Within PET-OMAD-S (machine-learned potential), GaTaO4 (Cmmm) is found to have a shear modulus (Hill average) of 98.68 GPa, a Young's modulus (Hill average) of 253.9 GPa, a Poisson's ratio (Hill average) of 0.287, a longitudinal speed of sound in a polycrystal of 6.427 km/s, a transverse speed of sound in a polycrystal of 3.515 km/s and an elastic Debye temperature of 526.2 K. Within PET-MAD-S 1.6 (machine-learned potential), GaInPSb (P2<sub>1</sub>/m, monoclinic) is found to have a volume of 23 Å³/atom. MoNb2W3 (P4/mmm) was studied in HISS+SOC, where its density of states within about 0.4 eV of the Fermi level equals 0.401 states/eV per atom. BiCo<sub>4</sub>Mn<sub>4</sub>Sb<sub>3</sub> (P-43m, cubic) was studied in DFT-PBEsol, where its lowest optical phonon at the zone centre (negative if imaginary) equals 88.92 cm⁻¹. Within r2SCAN+rVV10, β-PbO is found to have a lattice constant a of 5.930 Å, a lattice constant b of 5.509 Å, a lattice constant c of 4.706 Å, a density of 9.643 g/cm³ and a mean distance to the nearest neighbour of 2.226 Å. Experimentally, it has a = 5.893, b = 5.49, c = 4.753 Å (diffraction, on the paper's own axes) and a density of 9.56 g/cm³ (massicot (β), synthetic). Zn<sub>3</sub>HgSTe<sub>3</sub> (R3m, rhombohedral) was studied in HISS, where its electron effective mass equals 0.13 m_e. NiLaGe<sub>2</sub> (R-3m, rhombohedral) was studied in DFT-HSE06 (remark: without LO-TO splitting), where its highest zone-center phonon equals 228 cm-1. Al2PSb (P-4m2) was studied in DFT-r2SCAN, where its lattice constant a equals 4.111 Å, its lattice constant c equals 5.838 Å, its density equals 3.478 g/cm³, its mean distance to the nearest neighbour equals 2.477 Å, its shortest distance from P to its first shell of neighbours equals 2.429 Å and its longest distance from P to its first shell of neighbours equals 2.429 Å. K2PtF4 (P4/mmm) was studied in DFT-PBEsol, where its calculated band gap equals 1.7 eV. Sb<sub>2</sub>O<sub>3</sub> (P2<sub>1</sub>/c, monoclinic) was studied in DFT-PBEsol, where its density equals 5.886 g/cm³, its mean distance to the nearest neighbour equals 2.020 Å, its lattice constant a equals 5.527 Å, its lattice constant c equals 7.401 Å and its β of the conventional cell equals 113.8 °. In the lab, Sb2O3 (phase not stated) shows a density of 5.5 g/cm³ (specific gravity, commercial pigment or extender grade). Within DFT-PBEsol, MgCdVO4 (Cm) (remark: doubtful) is found to have an electron effective mass of 1.57 m_e. Within DFT-PBEsol, YSr<sub>2</sub> (I4/mmm, tetragonal) (remark: doubtful: the average over energy may be far from the value at the Fermi level itself, and can even change the other way) is found to have a density of states within about 0.2 eV of the Fermi level of 1.944 states/eV per atom. Au<sub>3</sub>Nb<sub>2</sub>Ta (P4/mmm, tetragonal) was studied in vdW-DF-cx (remark: doubtful: it includes the strain energy of another functional's geometry), where its formation energy equals -0.1 eV/atom. Within SevenNet-l3i5 (machine-learned potential), Mg<sub>2</sub>NaCsSb<sub>2</sub> (P-3m1, trigonal) (remark: without LO-TO splitting) is found to have a highest zone-center phonon of 199 cm-1. CsFeF6 (R-3m) was studied in DFT-HSE06 (remark: without LO-TO splitting), where its highest zone-center phonon equals 686 cm-1. Within SG4, GaSbO3 (R3m) (at 1.5 GPa) is found to have a volume of 12 Å³/atom.